Within r²SCAN, YAgSSe (P21) (at 4 GPa) is found to have a volume of 21.9 Å3/atom.
Measurements on unstrained Bi2O3 (P-421c) find a volume of 16.88 Å³/atom (diffraction). Within PBEsol, bismuth sesquioxide (No. 159) (-1.2% isotropic strain within the (0001) plane) is found to have a volume of 15.0 Å3/atom.
In4Ga2AlAs7 (No. 5) (+0.8% isotropic strain within the (001) plane) was studied in MACE-MPA-0 (machine-learned potential), where its volume equals 27.2 Å3/atom.
Pt3Te2 (No. 155) was studied in LDA, where its volume equals 20.6 Å3/atom.
NbIr2Al3 (No. 123) was studied in LDA, where its volume equals 14.1 Å3/atom.
Within r²SCAN, InSnCu2 (No. 164) (P-3m1 chemical order, 25% hetero-pairs) is found to have a volume of 18.5 Å3/atom.
Zn3SbI3 (No. 6) was studied in optB88-vdW, where its volume equals 34.8 Å3/atom.
Fe2PtNiSi4 (No. 38) was studied in PBEsol, where its volume equals 12.0 Å3/atom.
Within r²SCAN, Au7Cu2In2 (No. 71) is found to have a volume of 17.9 Å3/atom.
Measurements on HfN (Fm-3m) find a volume of 11.53 Å³/atom (diffraction). Within r²SCAN, hafnium(III) nitride (No. 189) is found to have a volume of 12.6 Å3/atom.
Within SOGGA, MnNi5Ga4 (No. 123) (at p = 20 GPa) is found to have a volume of 10.7 Å3/atom.
Within MACE-MPA-0 (machine-learned potential), GaAl4P2As3 (No. 119) is found to have a volume of 22.3 Å3/atom.
Within PBEsol, Tl2CdPbS4 (No. 121) is found to have a volume of 25.0 Å3/atom.
Within PBEsol, Pd4Cu3Ge (No. 139) (+1.2% isotropic strain within the (001) plane) is found to have a volume of 13.4 Å3/atom.
Within SevenNet-0+D3(BJ) (machine-learned potential), AsSeF (No. 4) is found to have a volume of 20.2 Å3/atom.
ScLiO2 (No. 194) was studied in LDA, where its volume equals 12.0 Å3/atom.